First-principles data

| formula | symmetry | system | functional | remark | result | measured |
|---|---|---|---|---|---|---|
| intermetallic VNb2 | Cmmm, #65 | - | PET-MAD-S 1.6 (machine-learned potential) | - | atomic volume 17 Å3/atom | - |
| CdAu2F8 | C2/m | - | rVV10 | doubtful | CBM effective mass 1.50 m_0 | - |
| barium lanthanum fluoride BaLaF5 | C2/c, #15 | - | HISS+SOC | - | calculated bandgap 10.3 eV | - |
| B2 cobalt monosilicide | - | biaxially strained by -0.75% in the (001) plane | HSE06 hybrid DFT | - | atomic volume 10 Å3/atom | - |
| BClBrI | P21/m, #11 | - | DFT-LDA | - | K0 11 GPa | - |
| Mn2FeAl | F-43m | - | DFT (PBEsol) | doubtful | magnetic moment 0.3 Bohr magnetons per atom | - |
| KLuPo2 | P63/mmc | - | DFT (PBEsol) | - | CBM effective mass 0.42 m_0 | - |
| TiAgF6 | P-1 | +1% biaxial strain in the (001) plane | HISS | - | calculated bandgap 3.9 eV | - |
| AlScGe2O7 | C2 | - | r2SCAN meta-GGA | - | average Al-site bond length (6 nearest neighbors) 1.932 Å | - |
| tantalum silicide Ta3Si2 | P4/mbm, #127 | - | DFT (PBEsol) | - | elastic-constant Debye temperature TD 414.6 K | - |
| strontium hafnium niobium oxide SrHfNb2O8 | P-3m1, #164 | - | r²SCAN+D3(BJ) | - | E_f -3.1 eV/atom | - |
| tungsten manganese oxide WMnO4 | Cmmm, #65 | - | DFT (PBEsol) | - | atomic volume 11 Å3/atom | WMnO4 (P2/c): volume = 11.58 Å³/atom (diffraction) |